tetragonal CaLa2Sb2 [I4/mmm] / r2SCAN+rVV10 / theoretical band gap 0.00 eV
YbPdH3 [Pm-3m] / DFT-r2SCAN / net moment 0.00 μB per atom
tetragonal BaMg8Hg15Cd8S32 [I-4] / HSEsol / theoretical band gap 1.71 eV
monoclinic Na3ErV2O8 [P2_1/c], calcium incorporated on the sodium sublattice (Ca_Na) / the study of a defect in HSE06 (with r2SCAN's lattice and size correction) (remark: 4f levels left out) / defect's donor level by HSE06, below the conduction-band bottom 1.24 eV / defect's deepest level by HSE06, from the nearer band edge 1.24 eV
cubic PdPt7 [Fm-3m], (211) face / DFT-r2SCAN / surface energy 1.89 J/m²
monoclinic AgCuP2S2 [P2_1/m] / derived from HSE06, and from the study of doping limits (r2SCAN, against HSE06's band edges) / span between the two doping limits 1.50 eV
hexagonal TmNi3Ga2 [P6/mmm] / DFT-r2SCAN / shear modulus 71 GPa / Young's modulus 182 GPa
Pr3NbO4Cl6 [P63/m], (10-10) surface / r2SCAN+rVV10 (remark: 4f levels left out) / semilocal electron affinity 5.14 eV / semilocal ionisation energy 8.73 eV
monoclinic Cd(VO)2(PO4)2 [P2_1/c] / r2SCAN+U / density 4.08 g/cm³ / energy above competing phases -8 meV/atom
hexagonal InAlO3 [P6_3/mmc], interstitial lithium (Li_i) / the study of a defect (r2SCAN, against HSE06's band edges) / defect's formation energy in mid-gap, under the growth that favours it 1.34 eV / interstitial's formation energy in mid-gap, from its element -1.06 eV
tetragonal Ti2Co5GaB2 [P4/mbm], (310) face / DFT-r2SCAN / surface energy 2.73 J/m²
tetragonal LaCuSbO [P4/nmm], (103) face / DFT-r2SCAN / surface energy 0.72 J/m²
trigonal Pb2SeBr2 [P-3m1] / r2SCAN+rVV10 / net moment 0.00 μB per atom
cubic TlPb15Se16 [Im-3m] / r2SCAN+rVV10 / volume 28.8 Å³ per atom
AlTaO4 [Pbcn], (010) surface, atoms: as cut / band alignment in G0W0 (on r2SCAN's bands) / ionisation energy by G0W0 7.11 eV / electron affinity by G0W0 1.57 eV
orthorhombic MnCo5Ga6 [Immm] / DFT-r2SCAN / shear modulus 69 GPa / Young's modulus 182 GPa
γ''-FeN, (331) face, spin-unpolarized / DFT-r2SCAN / surface energy 1.78 J/m²
orthorhombic YAlSi [Cmcm], (130) face / DFT-r2SCAN / surface energy 1.10 J/m²
rock-salt BaO [Fm-3m] / G0W0 from r2SCAN, before the exciton / theoretical band gap by G0W0, before the exciton 3.85 eV
cubic LaAlO3 / DFT-r2SCAN / volume 10.9 Å³ per atom [experiment: volume 11.11 Å³/atom (diffraction)]
orthorhombic Ni3B [Pnma], (301) face, spin-unpolarized / DFT-PBEsol / surface energy 2.85 J/m²
AgCNO [Cmcm] / r2SCAN+rVV10 / volume 14.3 Å³ per atom
rhombohedral Hf2ZrN2 [R-3m] / r2SCAN+rVV10 / bulk modulus 220 GPa
orthorhombic Rb3AgSi4 [Pmmn] / DFT-r2SCAN / volume 32.2 Å³ per atom
orthorhombic YMoB4 [Pbam] / DFT-HSE06 / energy of formation -0.69 eV per atom
rhombohedral CeNi(BO3)2 [R-3], wavelength: 589 / HSE06 with independent particles, at long wavelengths / long-wave refractive index by independent particles on HSE06's bands 1.96 / long-wave birefringence by independent particles on HSE06's bands 0.068
double perovskite Ca2FeWO6 / r2SCANh / largest atomic moment 3.44 μB / magnetisation 0.00 T / lead of parallel spins over the best other order -8 meV per magnetic atom
tetragonal Cr2B [I4/mcm], (101) face, spin-unpolarized / DFT-r2SCAN / surface energy 3.67 J/m²
orthorhombic Ba2Pd5Ge4 [Cmce], (100) face / DFT-r2SCAN / work function 2.48 eV
La4NiSi5O18 [Pm] / DFT-r2SCAN (remark: the magnetic order is undecided) / largest atomic moment 2.02 μB / magnetisation 0.12 T / lead of parallel spins over the best other order 0.0 meV per magnetic atom
rhombohedral CdSnBiAs [R3m] / r2SCAN+rVV10 / density 6.48 g/cm³ / energy above competing phases 195 meV/atom / cohesive energy 2.50 eV/atom / states at Fermi level 0.33 per eV per atom
monoclinic Bi24TiSb7Te48 [Cm] / r2SCAN+rVV10 (remark: the magnetic order is undecided) / net moment 0.01 μB per atom